- trigonal CdMg2O3 (P-3m1, no. 164): RPA@r²SCAN heat of formation -2.41 eV/atom
- orthorhombic Sr2CuPdCl8 (Fmmm, no. 69): DFT-PBEsol (remark: not the ground state) transverse sound velocity vt of the polycrystalline aggregate 1.882 km s⁻¹, θD^el 217.4 K
- monoclinic CaNi4S4O4 (C2/m, no. 12): DFT-r2SCAN density of states N(E) averaged over approximately EF ± 0.4 eV 0.379 states/eV per atom, Voigt–Reuss–Hill shear modulus 36.00 GPa, E_VRH 96.59 GPa, highest Γ-point phonon frequency of the simulation cell 675.7 cm⁻¹, Voigt-Reuss-Hill Poisson ratio ν_VRH 0.342, longitudinal acoustic velocity (polycrystalline average) 5.808 km s⁻¹
- orthorhombic K2MgH3F (Immm, no. 71), biaxial ε∥ = +1%, (001) plane: DFT-PBEsol static relative permittivity 7.9
- cubic CuAl (Pm-3m, no. 221), biaxial ε∥ = +1.6%, (001) plane: rSCAN (remark: doubtful) strain energy -4.625 meV atom⁻¹
- Sc3GeSe2 (Immm), -1.5% uniaxial strain along [100]: HSE12 calculated band gap 0.00 eV
- trigonal CaMg2As2 (P-3m1, no. 164): DFT (LDA) mean atomic volume 22.4 A^3/atom [experimental value: volume 23.26 Å³/atom (diffraction)]
- Ca4Zn (I4/mmm): DFT-HSE06 elastic stiffness coefficient c33 31.94 GPa, elastic stiffness coefficient c44 19.19 GPa, Voigt-Reuss-Hill Poisson ratio ν_VRH 0.190, longitudinal acoustic velocity (polycrystalline average) 4.501 km s⁻¹, transverse sound velocity vt of the polycrystalline aggregate 2.785 km s⁻¹, θD^el 276.1 K
- Cd2MgZn3Te6 (P1): TASK electron effective mass m* 0.16 m₀
- hexagonal Hf2SiC (P6_3/mmc, no. 194): BEEF-vdW mean atomic volume 15.5 A^3/atom
- monoclinic SrBi2O4 (C2/m, no. 12), biaxial ε∥ = -1.5%, (100) plane: rVV10 strain energy 2.069 meV atom⁻¹, average in-plane stress (tensile positive) -1.186 GPa
- rhombohedral FrLuSe2 (R-3m, no. 166), +1.6% biaxial (10-10) strain at constant perpendicular cell length: DFT-r2SCAN average nearest-neighbour interatomic distance 3.062 Å, shortest Lu–X distance (X in the first shell) 2.853 Å, maximum first-shell bond length around lutetium 2.873 Å
- orthorhombic Hg3BeSeTe3 (Pmm2, no. 25): PET-MAD-S 1.6+D3(BJ) (machine-learned potential) (remark: without LO-TO splitting) highest Γ-point phonon frequency 439 cm⁻¹
- CaBa3 (Fm-3m): DFT-PBEsol bulk modulus 10 GPa
- MnCo4Ga3 (R-3m), -1.2% biaxial strain in the (0001) plane: DFT-HSE06 (remark: doubtful: the run may have ended in a false, metastable or unconverged electronic or spin state) net magnetization 1.30 Bohr magnetons per atom
- rhombohedral In3Te4 (R-3m, no. 166), biaxial ε∥ = +1%, (0001) plane: rVV10 (remark: without LO-TO splitting) highest Γ-point phonon frequency 135 cm⁻¹
- orthorhombic Al3P2As (Imm2, no. 44): GFN1-xTB (tight binding) (remark: without LO-TO splitting) highest Γ-point phonon frequency 402 cm⁻¹
- monoclinic IrAgTe4 (P2/m, no. 10), external pressure of 1 GPa: BLYP min. optical phonon freq. at Γ (imag. as negative) 55.24 cm⁻¹
- triclinic RaSnCl3F3 (P1, no. 1): rev-vdW-DF2 (remark: doubtful) directionally averaged hole effective mass (harmonic mean) 6.190 m₀
- wolframite-type gallium orthotantalate (P2/c, no. 13), +1% axial strain in the [100] direction: HSE06+BSE (remark: doubtful: the k-points may have missed a band edge, or a crossing of bands) binding energy of the first direct exciton 0.560 eV
- cristobalite-type PNO (I2_12_12_1, no. 24), +0.8% axial strain in the [100] direction: r²SCAN+D4 calculated band gap 5.81 eV
- orthorhombic MgCdZn3Te5 (Imm2, no. 44): DFT-PBEsol directionally averaged hole effective mass (harmonic mean) 0.243 m₀, Voigt–Reuss–Hill shear modulus 18.09 GPa, E_VRH 47.88 GPa, Voigt-Reuss-Hill Poisson ratio ν_VRH 0.323, longitudinal acoustic velocity (polycrystalline average) 3.598 km s⁻¹
- monoclinic InPS2Se2 (C2, no. 5): DFT-HSE06 calculated band gap 2.87 eV
- cubic RbVN2 (Fd-3m, no. 227): DFT-PBEsol electron effective mass m* 0.20 m₀